Gd2Pd6In in P-3m1 was studied in PBEsol+DMFT, where its largest lasting magnetic moment of any d shell in the paramagnetic regime equals 0.000 μB, its maximum short-time (τ = 0) d-shell moment equals 0.692 μB and its quasiparticle mass enhancement equals 1.013. Within rVV10, Zr5TaGe4 in P4/m is found to have a calculated E_g of 0.00 eV. Within r2SCAN meta-GGA, WMnPd4 in P4/mmm (remark: not the ground state) is found to have a cell volume per atom of 15.0 A^3/atom. BaMgZn5P2 in P4/mmm was studied in r2SCAN meta-GGA, where its calculated E_g equals 0.00 eV. Within WC, Hf3NbN in Pm-3m is found to have a Poisson's ratio (Hill) of 0.274, a longitudinal acoustic velocity (polycrystalline average) of 4.944 km s⁻¹, a speed of sound (shear waves, polycrystal) of 2.760 km s⁻¹ and a Debye characteristic temperature from elastic data of 354.0 K. Within DFT (PBEsol), Mn5Pd in Pmmm is found to have a cell volume per atom of 11.1 A^3/atom. C12H30I4N2 in C2/m was studied in r2SCAN meta-GGA (remark: doubtful: two programs disagree under PBEsol), where its b lattice parameter equals 7.537 angstrom and its unit-cell edge length c equals 5.952 angstrom. As measured, it has a = 25.963, b = 7.559, c = 5.826 Å (single crystal, 295 K, single-crystal X-ray diffraction, on the paper's own axes). Within HSE06+BSE, cubic Ba2BiTaO6 in Fm-3m (under 2.5 GPa pressure) is found to have a real part of the complex refractive index at 589 nm with excitonic effects of 2.384. TiGaBr6 in R-3 was studied in r2SCAN+D3(BJ), where its cell volume per atom equals 26.2 A^3/atom. Within r2SCAN meta-GGA, BaSrTi2O6 in P4/mmm (same cell size and shape as BaSrZr2O6) is found to have an average distance from each atom to its closest neighbor of 2.261 angstrom and an average of the 6 shortest interatomic distances from the Ti site of 2.089 angstrom. Within r2SCANh, C10H22MgN4O16P4 in P-1 (under 2 GPa pressure) is found to have a calculated E_g of 5.46 eV. MnFe2B4 in Immm was studied in MACE-MPA-0 (machine-learned potential), where its cell volume per atom equals 7.3 A^3/atom. Tl3WO3F3 in R3 (under 8 GPa pressure) was studied in DD-r2SCANH, where its calculated E_g equals 4.26 eV. Mg3Sc4Al in P4/mmm was studied in r2SCAN meta-GGA, where its bulk elastic modulus equals 58 GPa. Within TASK, rock-salt BaS (under biaxial strain of +2.4% in the (111) plane, other dimensions fixed) is found to have a calculated smallest valence-to-conduction band gap at the same k-point of 3.780 eV. In experiments on unstrained BaS (NaCl type, Fm-3m), the smallest direct gap is 3.94 eV (single crystal, 2 K, direct gap at X point). Within optB88-vdW, Ga3Al4P6As in R3m is found to have a m_e* of 0.35 m_e. Within GLLB-SC, K2NaYCl6 in R-3 (-3% biaxial strain in the (0001) plane) is found to have a calculated smallest valence-to-conduction band gap at the same k-point of 9.189 eV. AgCu6In in P-6m2 was studied in PET-OMat-S (machine-learned potential) (remark: without LO-TO splitting), where its highest-frequency Γ mode without LO–TO splitting equals 215 cm⁻¹. HfTi2Mo2N5 in R-3m was studied in HSE06 hybrid DFT, where its cell volume per atom equals 10.0 A^3/atom. Within HSE06 hybrid DFT, Zn3S2Se in R3m is found to have a calculated smallest valence-to-conduction band gap at the same k-point of 2.757 eV and an orientationally averaged effective hole mass (harmonic average) of 0.401 m_e. Pt4Ag3Sn in I4/mmm was studied in SG4, where its calculated E_g equals 0.00 eV. Within rVV10, C4Se6 in P21/c is found to have a density of 3.879 g/cm3, an average distance from each atom to its closest neighbor of 1.768 angstrom, a lattice parameter along the a axis of 6.385 angstrom, a b lattice parameter of 6.691 angstrom, a unit-cell edge length c of 10.81 angstrom and a β angle of the conventional unit cell of 104.8 deg. Within DFT (PBEsol), Bi2Sn3Sb6 in R3m (under 2 GPa pressure) is found to have a cell volume per atom of 28.6 A^3/atom. Zn4STe3 in R3m was studied in rMS-RPBEl, where its cell volume per atom equals 26.8 A^3/atom. Ni4CoAl5 in P4/mmm was studied in r2SCAN+rVV10, where its cell volume per atom equals 11.6 A^3/atom. NbAuGa in P-6m2 was studied in DFT (PBEsol), where its Debye characteristic temperature from elastic data equals 320.6 K. Within r2SCAN meta-GGA, Cd5OTe4 in I-4m2 (-1.2% uniaxial strain along [001]) is found to have a mean lateral strain ε_lat of 0.425 %. Within DFT (PBEsol), AlNbF8 in Amm2 is found to have a heat of formation of -3.17 eV atom⁻¹. Hf3S in P6322 was studied in DFT-LDA, where its heat of formation equals -0.80 eV atom⁻¹. Within r2SCAN meta-GGA, In4NPSb2 in R3m (under biaxial strain of +3% in the (0001) plane, other dimensions fixed) is found to have a N(E) within ~0.2 eV of E_F of 0.122 states/eV per atom, a strain energy per atom of 16.56 meV atom⁻¹ and a mean in-plane normal stress in the tension-positive convention of 3.147 GPa. CCl3F3Si in C2/m (under 1 GPa pressure) was studied in HSE06+D3, where its frequency of the lowest Γ-point optical mode (negative values denote imaginary frequencies) equals 30.57 cm⁻¹. Within r2SCAN meta-GGA, La3YAu4Ge4 in C2/m is found to have a N(E) within ~0.4 eV of E_F of 0.408 states/eV per atom.